compound & symmetry & case & functional & remark & atomic volume [Å^3/atom] & experiment \\
\hline
Sn3Si6C & Imm2 & at 2 GPa & vdW-DF2 & - & 23.6 & - \\
rhombohedral elemental bismuth & - & +0.8% biaxial strain in the (11-20) plane & PET-OMat-S (machine-learned potential) & - & 37.0 & unstrained Bi (R-3m): volume = 35.38 Å³/atom (diffraction) \\
Sc2Pt3Zn & P-3m1 & - & r2SCAN+SOC & - & 16.5 & - \\
ordered Si0.1Ge0.9 & I-4m2, #119 & -0.8% uniaxial strain along [110] & LDA & - & 21.5 & - \\
ordered In0.5Al0.5P & Pmm2, #25 & - & LDA & - & 22.2 & - \\
RbY2InS4 & P-6m2, #187 & -2% biaxial strain in the (11-20) plane & CHGNet 0.3.0 (machine-learned potential) & - & 26.6 & - \\
CaPb2SnTe4 & P4/mmm, #123 & - & r2SCAN+rVV10 & - & 33.2 & - \\
TiSi3C4 & P3m1 & at 5 GPa & GFN1-xTB (tight binding) & - & 11.0 & - \\
LaYO2 & R-3m, #166 & - & r²SCAN & - & 20.9 & - \\
Sn2TaNbO7 & Cm, #8 & - & SevenNet-l3i5 (machine-learned potential) & - & 14.2 & - \\
pyrophanite (TiMnO3) & R-3 & - & GGA-PBEsol & not the ground state & 10.5 & volume = 10.89 Å³/atom (diffraction) \\
La2YO3 & P-3m1 & -1.2% biaxial strain in the (0001) plane & rSCAN & - & 15.7 & - \\
Se5S3 & P1, #1 & at 6 GPa & rVV10 & - & 22.7 & - \\
beta-Y2Si2O7 & C2/m & - & GGA-PBEsol & - & 13.0 & volume = 12.91 Å³/atom (100 K, diffraction) \\
Zn6S2TeSe3 & P1, #1 & - & MACE-MPA-0 (machine-learned potential) & - & 23.4 & - \\
BSiSbN4 & R3, #146 & - & PET-OMat-S (machine-learned potential) & - & 14.9 & - \\